First-principles data

According to MACE-MPA-0 (machine-learned potential), Hf2TiNb3N6 (P3m1) has a volume of 11.0 Å³ per atom. According to DFT-PBEsol, a 2D sheet of As2 Br2 Ta1 V1 (+1% biaxial strain in its plane) (remark: doubtful) has a work function of 3.98 eV. At the Stillinger-Weber (force field) level, Cd5STe4 (R3m) (-1.6% uniaxial strain along [11-20]) shows an energy relative to the unstrained cell of 1.558 meV/atom and a uniaxial stress, positive in tension of -0.975 GPa. At the PBE+U level, F12 Ni3 Pb1 Rb2 (R3̄m, #166) shows a net moment of 0.11 μB per atom. According to DFT-PBEsol, rock-salt MgS (Fm-3m) (-1.5% uniaxial strain along [001], other dimensions held) has a calculated band gap of 2.69 eV. At the PET-MAD-S 1.6 (machine-learned potential) level, ordered Sn₀.₅Ge₀.₂₅Si₀.₂₅ (Pmm2, #25) shows a lowest optical phonon at the zone centre (negative if imaginary) of 66.17 cm⁻¹. At the DFT (LDA) level, Ge2Ti2Te5 (P-3m1) (-0.75% biaxial strain in the (11-20) plane) shows a calculated band gap of 0.00 eV. According to DFT-PBEsol, PtAgCuIn (Pmmm) has an energy of formation of -0.18 eV per atom. At the PBE+D3(BJ) level, MgHg2SnO5 (P3m1) shows a volume of 13.9 Å³ per atom. At the GFN1-xTB (tight binding) level, a 2D sheet of Mo1 S1 Se1 (+1.6% uniaxial strain in its plane, at right angles to a shortest lattice vector, other dimensions held) shows a mean electron mass of 0.56 electron masses. At the DFT-PBE level, ScTiCo4 (F-43m) (on the lattice of ScZrCo4) (remark: doubtful) shows a net moment of 0.45 μB per atom. In experiments on HgI (I4/mmm), the band gap is 2.37 eV (at 300 K, by optical absorption, on a single crystal). According to HSE06@PBE, moschelite (HgI) (+1.5% uniaxial strain along [100]) has a calculated band gap of 2.16 eV. At the DFT-PBEsol level, Cr1 O2 Pt1 (C2/m, #12) (-1% biaxial strain in the (010) plane) shows a lattice constant a of 4.785 Å, a lattice constant b of 2.934 Å, a lattice constant c of 6.240 Å, a density of 10.90 g/cm³, a mean distance to the nearest neighbour of 1.955 Å and a shortest distance from O to its first shell of neighbours of 1.945 Å. At the DFT-PBE level, a 2D sheet of Bi3 S1 Sb3 Se2 Te6 (+4.5% uniaxial strain in its plane, at right angles to a shortest lattice vector) shows an energy relative to the unstrained cell of 8.662 meV/atom, a uniaxial stress, positive in tension of 1.922 N/m and a hole mass (harmonic mean over directions) of 0.453 m_e. At the DFT-PBEsol level, W3GaC (Pm-3m) shows a bulk modulus of 280 GPa. Experiment gives FeTe (P4/nmm) an ordered moment of 2.3 μB (for Fe, approximate). According to DFT-HSE06, PbO-type FeTe has a largest spin moment on one atom of 2.982 μB.